Task: estimate the MACE-MPA-0 (machine-learned potential) result for intermetallic Pt5Ni7 in Pmmm, No. 47.
Answer: Debye temperature from elastic wave velocities 335.6 K

Q: What does DFT-PBEsol give for Ag2Cu2O3 in I41/amd?
A: The calculated bandgap energy is 0.00 eV.
In experiments on Ag2Cu2O3 (I41/amd), the optical gap is 2.2 eV (direct, RF sputtered film).

Task: estimate the TM result for BeCdO2 (beryllium cadmium oxide) in I-42d, No. 122.
Answer: heat of formation -1.87 eV per atom

Q: What does SevenNet-l3i5 (machine-learned potential) give for Ca3PbH2 in Cmcm?
A: The V/N is 22.8 Å³ per atom.
Experimentally, it has a volume of 22.45 Å³/atom (296 K, diffraction).

Task: estimate the DFT-HSE06 result for CaMnO2 (calcium manganese oxide) in P4/mmm, No. 123 (moments alternating up-down-up-down).
Answer: calculated bandgap energy 0.00 eV

Q: What does PET-OMat-S (machine-learned potential) give for Y2ScInN (yttrium scandium indium nitride) in P4/mmm, No. 123 (remark: without LO-TO splitting)?
A: The maximum zone-center phonon frequency (no LO-TO splitting) is 422 1/cm.

Task: estimate the DFT-r2SCAN result for Mo3Al2C (molybdenum aluminum carbide) in P4132, No. 213 (uniaxial strain ∥ [111]: +0.8%).
Answer: density of electronic states g(E) within roughly 0.4 eV on either side of the Fermi level 0.630 states/eV per atom, ΔE vs. the undeformed cell 0.647 meV per atom and longitudinal stress in uniaxial tension (+) or compression (−) 2.368 GPa

Q: What does DFT-PBEsol give for BaAg2SnSe4 (barium silver tin selenide) in P2, No. 3 (remark: doubtful: the cells may differ in a second way, such as a distortion that only some of them made, so their differences needn't come from the stated change)?
A: The relative energy E_rel (reference: I-42m ordering) is 71.14 meV per atom.

Q: What does rigid-ion Morse (force field) give for BaSr2Ti3O9 (barium strontium titanium oxide) in P4/mmm, No. 123 (-0.5% (100) biaxial strain)?
A: The ΔE vs. the undeformed cell is 0.469 meV per atom and the avg. in-plane stress (+ = tension) is -1.218 GPa.

Task: estimate the TM result for In4Se3S2 in C2/m.
Answer: density of electronic states g(E) within roughly 0.2 eV on either side of the Fermi level 0.254 states/eV per atom

Q: What does DFT-PBEsol give for double perovskite MoFeBa2O6?
A: The V/N is 12.9 Å³ per atom.
In the lab, MoFeBa2O6 (Fm-3m) shows a volume of 13.13 Å³/atom (diffraction).

Q: What does GW (G0W0 from r2SCAN) give for InScB2N4 in P3m1?
A: The lowest photon energy hν with α ≥ 10 μm⁻¹ is 3.896 eV, the reflectance (589 nm) is 20.44 %, the refractive index at a wavelength of 589 nm is 2.650, the optical constant k at λ = 589 nm is 0.004, the refractive index at a wavelength of 193 nm is 2.569 and the optical constant k at λ = 193 nm is 1.128.

Q: What does r2SCAN+D3(BJ) give for Hf3PtS8 in P-3m1?
A: The V/N is 21.3 Å³ per atom.

Q: What does DFT-r2SCAN give for TiCo2NiSi5 (titanium cobalt nickel silicide) in P3m1, No. 156?
A: The unit cell dimension a is 3.815 angstrom, the length of lattice vector c is 9.406 angstrom, the mass per unit volume is 5.109 g cm⁻³, the mean nearest-neighbour (NN) spacing is 2.310 angstrom, the min. Ni–1NN distance is 2.322 angstrom and the distance from nickel to the furthest atom in its first coordination sphere is 2.496 angstrom.

Task: estimate the PET-OMat-S (machine-learned potential) result for intermetallic Ag8Ga in I4/mmm, No. 139.
Answer: heat of formation -0.02 eV per atom

Q: What does DFT-PBEsol give for TiSiO4 in Pmmm, No. 47 (remark: without LO-TO splitting)?
A: The maximum zone-center phonon frequency (no LO-TO splitting) is 895 1/cm.